First-principles data

rhombohedral TiNb3C2N2 [R3m, #160], H(i)^×, 32-atom cell by HSE06 -> average DOS within approximately ±0.4 eV of the Fermi level 0.234 states/eV per atom
Sr2SnSb2 [P4/mbm], neutral Sb-on-Sn antisite, 30-atom cell by r²SCAN -> average DOS within approximately ±0.4 eV of the Fermi level 0.510 states/eV per atom
4H-BaCrO3 [P63/mmc] by r²SCAN (remark: not the ground state) -> average DOS within approximately ±0.4 eV of the Fermi level 0.422 states/eV per atom, spin polarization ratio near the Fermi energy 100 %, maximum local spin moment 1.865 μ_B
Ti3TaGa2N2 [P3m1], W substituting for Ti (site 2 of 3), 1 in 12 by optB88-vdW -> average DOS within approximately ±0.4 eV of the Fermi level 0.470 states/eV per atom
hexagonal LaAuGe [P-6m2, #187], As(Ge), 1 in 12 by HSE06 -> average DOS within approximately ±0.4 eV of the Fermi level 0.430 states/eV per atom
tetragonal Ta6VRu [I4/mmm, #139] by rev-vdW-DF2 -> average DOS within approximately ±0.4 eV of the Fermi level 0.983 states/eV per atom
monoclinic Pd4BiSe [C2/m, #12], Pt(Pd) (next to 1 Bi, 7 Pd and 3 Se), 1 in 16 by MS-PBEl -> average DOS within approximately ±0.4 eV of the Fermi level 0.498 states/eV per atom
trigonal SnGeSi4 [P-3m1, #164], Ge(i)^×, 36-atom cell by vdW-DF3-opt1 -> average DOS within approximately ±0.4 eV of the Fermi level 0.148 states/eV per atom
Ti4Co7Ge6 [Im-3m], Ni substituting for Ti, 12.5% Ni by r2SCAN-L -> average DOS within approximately ±0.4 eV of the Fermi level 0.656 states/eV per atom
CaYPd6 [P-6m2], neutral Pd vacancy (site 1 of 2), 24-atom cell by r²SCAN -> average DOS within approximately ±0.4 eV of the Fermi level 0.556 states/eV per atom
hexagonal Ta5CdS12 [P-62m, #189], close pair by r2SCAN+D3(BJ) -> average DOS within approximately ±0.4 eV of the Fermi level 0.504 states/eV per atom
trigonal Zr4SnSe5Te5 [P3m1, #156], Sb(Te) (site 5 of 5), 1 in 15 by rVV10 -> average DOS within approximately ±0.4 eV of the Fermi level 0.381 states/eV per atom
cubic Mo7Ni [Im-3m, #229], v(Mo)^× (next to 8 Mo), 32-atom cell by r2SCAN+SOC (remark: doubtful: the average over energy may be far from the value at the Fermi level itself, and can even change the other way) -> average DOS within approximately ±0.4 eV of the Fermi level 0.907 states/eV per atom
cubic RhCo7 [Fm-3m, #225] by r²SCAN -> average DOS within approximately ±0.4 eV of the Fermi level 0.777 states/eV per atom, spin polarization ratio near the Fermi energy -64.98 %, maximum local spin moment 2.004 μ_B
monoclinic ordered Sn0.6Ge0.4 [Cm, #8], v(Sn)^× (site 2 of 6), 30-atom cell by r²SCAN -> average DOS within approximately ±0.4 eV of the Fermi level 0.265 states/eV per atom
Heusler TaCo2Al by LDA -> average DOS within approximately ±0.4 eV of the Fermi level 0.790 states/eV per atom, maximum local spin moment 0.702 μ_B; vs measured: ordered moment = 0.75 μB (for Co)
ScHfMo4 [F-43m] by r2SCAN+SOC -> average DOS within approximately ±0.4 eV of the Fermi level 0.789 states/eV per atom
tetragonal Sc4CS3 [I4/mmm, #139], Cl(S) (site 2 of 2), 1 in 12 by PBEsol -> average DOS within approximately ±0.4 eV of the Fermi level 0.348 states/eV per atom
L12 TaIr3 [Pm-3m, #221], In(Ir), 1 in 24 by WC -> average DOS within approximately ±0.4 eV of the Fermi level 0.393 states/eV per atom
HfWNbC3 [P3m1], N substituting for C (next to 3 Hf and 3 W), 8.33% N by r²SCAN -> average DOS within approximately ±0.4 eV of the Fermi level 0.308 states/eV per atom
monoclinic ScHf2Cu9 [C2/m, #12], Ag(Cu) (site 3 of 3), 1 in 27 by PBEsol -> average DOS within approximately ±0.4 eV of the Fermi level 0.813 states/eV per atom
Au8Ag3In2 [Cmmm], Ge substituting for In, 1 in 4 by SG4 -> average DOS within approximately ±0.4 eV of the Fermi level 0.308 states/eV per atom
TiMo2Si5Ge [C2] by r²SCAN -> average DOS within approximately ±0.4 eV of the Fermi level 0.349 states/eV per atom, E_mix (ref. TiMo2Ge6 and TiMo2Si6, both C222) 15.28 meV atom⁻¹
cubic ScZrRu2 [Fm-3m, #225], v(Sc)^×, 32-atom cell by PBEsol -> average DOS within approximately ±0.4 eV of the Fermi level 0.664 states/eV per atom